DFT results

## rhombohedral TaWCN (R3m), -1.5% uniaxial strain along [0001]
DFT-PBEsol results
lattice parameter a: 3.131 Å
lattice parameter c: 14.98 Å
ρ: 15.30 g/cm³
average nearest-neighbor distance ⟨d<sub>NN</sub>⟩: 2.137 Å
minimum first-shell distance around C: 2.083 Å
distance from C to its farthest first-shell neighbor: 2.166 Å

## β-MgCl<sub>2</sub>
r2SCAN+D3(BJ) results
hole effective mass m<sub>h</sub>* harmonically averaged over directions: 1.319 m₀

## rock-salt SrO (Fm-3m), at 10 GPa
rigid-ion Morse (force field) results
cell volume per atom: 15.4 Å³/atom
measured: SrO (Fm-3m) at ambient pressure: volume 14.99 Å³/atom (diffraction)

## cubic ordered Ga<sub>0.75</sub>Al<sub>0.25</sub>N (P-43m), -1% uniaxial strain along [111]
GFN1-xTB (tight binding) results
elastic strain energy: 0.667 meV per atom
stress along the uniaxial loading direction (positive for tension): -1.683 GPa

## WO2 (P42/mnm), on the lattice of SnO2
PW91 results
remark: without LO-TO splitting
ω<sub>max</sub>(Γ): 516 1/cm

## trigonal SbGaAs<sub>2</sub> (P3m1)
DFT (LDA) results
density of states N(E) averaged over approximately E<sub>F</sub> ± 0.2 eV: 0.167 states/eV per atom
avg. Fermi velocity v<sub>F</sub>: 5.815 10⁵ m/s
c<sub>11</sub>: 89.00 GPa
c<sub>12</sub>: 35.52 GPa
c<sub>13</sub>: 19.97 GPa
c<sub>33</sub>: 54.19 GPa

## tetragonal intermetallic Fe<sub>5</sub>Co<sub>6</sub>Pt<sub>2</sub>Ni (P4mm), +3% uniaxial strain along [110]
PET-OMat-S (machine-learned potential) results
elastic strain energy: 5.744 meV per atom
stress along the uniaxial loading direction (positive for tension): 5.202 GPa

## hexagonal HgBr (mercury bromide) (P6<sub>3</sub>mc)
rSCAN results
remark: doubtful
density of states N(E) averaged over approximately E<sub>F</sub> ± 0.2 eV: 0.459 states/eV per atom
avg. Fermi velocity v<sub>F</sub>: 3.542 10⁵ m/s

## ordered MoSe<sub>0.5</sub>Te<sub>1.5</sub>, two-dimensional crystal, -0.5% uniaxial strain in its plane, at right angles to a shortest lattice vector
DFT-HSE06 results
calculated minimum direct band gap: 1.776 eV

## monoclinic Pb<sub>3</sub>SeO<sub>6</sub> (P2<sub>1</sub>/m), on the lattice of Pb3SO6
r2SCAN+rVV10 results
calculated band gap: 2.33 eV

## trigonal HfTa<sub>3</sub>C<sub>2</sub>N<sub>2</sub> (P3m1), -2.4% uniaxial strain along [0001]
RPBE results
calculated band gap: 0.00 eV

## rhombohedral NiZnTe<sub>2</sub> (nickel zinc telluride) (R3m)
SevenNet-0 (machine-learned potential) results
c<sub>44</sub>: 6.52 GPa
Poisson's ratio (Hill): 0.404
polycrystalline longitudinal sound velocity: 2.986 km s⁻¹
transverse acoustic velocity v<sub>T</sub> in polycrystalline form: 1.196 km s⁻¹
Debye temperature Θ<sub>D</sub> from the average sound velocity: 135.8 K